Pb$_{2}$SnTiS$_{6}$ (space group Pmm2) by rVV10 -> volume per atom 26.2 Å3/atom
Si (space group Pm$\bar{3}$m) by DFT (PBEsol) -> volume per atom 15.9 Å3/atom; vs experiment: Si (Fd-3m): volume 20.02 Å³/atom (298 K, diffraction)
Cd$_{4}$CBr$_{4}$ (space group I4/mmm) by PET-OMat-S (machine-learned potential) -> volume per atom 22.5 Å3/atom
HfGeSi$_{4}$N$_{8}$ (space group I$\bar{4}$) by MACE-MPA-0 (machine-learned potential) -> volume per atom 11.0 Å3/atom
Mg2TiSiO6 (space group R3), -1.2% uniaxial strain along [0001] by MACE-MPA-0 (machine-learned potential) -> volume per atom 9.7 Å3/atom
SrCaO2 (space group Pnma) by rigid-ion Morse (force field) -> volume per atom 15.9 Å3/atom
tetragonal perovskite BaTiO$_{3}$, -0.5% [100] uniaxial strain by MACE-MPA-0 (machine-learned potential) -> volume per atom 13.4 Å3/atom; vs experiment: unstrained BaTiO3 (P4mm): volume 12.85 Å³/atom (diffraction)
SnSiO$_{4}$ (space group Pnc2) by SevenNet-0 (machine-learned potential) (remark: doubtful: it relaxed to a cell whose proportions differ from the given one's by over 8%) -> volume per atom 10.7 Å3/atom
Au$_{3}$In (space group Pm$\bar{3}$m) by SevenNet-0 (machine-learned potential) -> volume per atom 19.1 Å3/atom; vs experiment: Au3In (Pmmn): volume 17.98 Å³/atom (diffraction)
Ag5In4Sn (space group Cm), -1% biaxial strain in the (010) plane by DFT (PBEsol) -> volume per atom 20.7 Å3/atom
Al$_{2}$GaN$_{3}$ (space group I4/mmm) by DFT (PBEsol) -> volume per atom 8.7 Å3/atom
SiO2 (space group P6222), +2.4% biaxial strain in the (10-10) plane by non-SCC DFTB (tight binding) -> volume per atom 13.3 Å3/atom; vs experiment: unstrained SiO2 (P6222): volume 13.23 Å³/atom (diffraction)
InAuS$_{3}$ (space group Cc), (001) biaxial strain, ε = -0.75% by PET-OMAD-S (machine-learned potential) -> volume per atom 23.1 Å3/atom
ScAlO$_{3}$ (space group Cm), -2.4% [100] uniaxial strain by r2SCAN meta-GGA -> volume per atom 10.6 Å3/atom; vs experiment: unstrained ScAlO3 (Pnma): volume 9.30 Å³/atom (283 K, diffraction)
BaCd$_{2}$P$_{2}$ (space group P$\bar{3}$m1), (0001) biaxial strain, ε = +0.8% by DFT (PBE) -> volume per atom 26.4 Å3/atom
SrLuCuS$_{3}$ (space group Cmcm), (001) biaxial strain, ε = +1.5% by DFT (PBE) -> volume per atom 21.9 Å3/atom; vs experiment: unstrained SrLuCuS3 (Cmcm): volume 21.15 Å³/atom (298 K, diffraction)
Sn2GeSiO8 (space group P2/m) by SevenNet-l3i5 (machine-learned potential) -> volume per atom 10.7 Å3/atom
Sr$_{2}$MgWS$_{6}$ (space group I4/m) by PET-OMAD-S (machine-learned potential) -> volume per atom 21.4 Å3/atom
tetragonal PbTiO$_{3}$ (space group P4mm) by SCAN -> volume per atom 12.6 Å3/atom; vs experiment: volume 12.62 Å³/atom (298 K, diffraction)
rosiaite (PbSb$_{2}$O$_{6}$), under 1.5 GPa pressure by SevenNet-l3i5 (machine-learned potential) -> volume per atom 15.0 Å3/atom; vs experiment: PbSb2O6 (P-31m) at ambient pressure: volume 14.49 Å³/atom (diffraction)
orthorhombic SiP$_{2}$ (space group Pbam) by r2SCAN+D3(BJ) -> volume per atom 20.3 Å3/atom; vs experiment: SiP2 (Pa-3): volume 15.28 Å³/atom (diffraction)
GeSSe (space group P3m1) by RPBE+D3 -> volume per atom 22.0 Å3/atom
cuprite Cu$_{2}$O, (001) biaxial strain, ε = +1.5% by DFT (PBEsol) -> volume per atom 12.7 Å3/atom; vs experiment: unstrained Cu2O (Pn-3m): volume 12.97 Å³/atom (diffraction)
KLi$_{7}$O$_{4}$ (space group P$\bar{4}$3m) by DFT (PBE) -> volume per atom 10.2 Å3/atom